DFT results

PET-MAD-S 1.6 (machine-learned potential) gives β-barium hexafluorozirconate a cell volume per atom of 15.0 Å³ per atom. In experiments on it, the volume is 15.02 Å³/atom (293 K, diffraction).

LDA gives ordered Mg0.25Zn0.75Se0.75Te0.25 in Amm2, orthorhombic (-1.5% biaxial strain in the (001) plane) a cell volume per atom of 23.9 Å³ per atom.

r2SCAN+rVV10 predicts that ordered Mg0.2Cd0.8S in R3m, rhombohedral has a cell volume per atom of 24.5 Å³ per atom.

rev-vdW-DF2 predicts that TaMoGe2Si2 in Amm2, orthorhombic has a cell volume per atom of 15.2 Å³ per atom.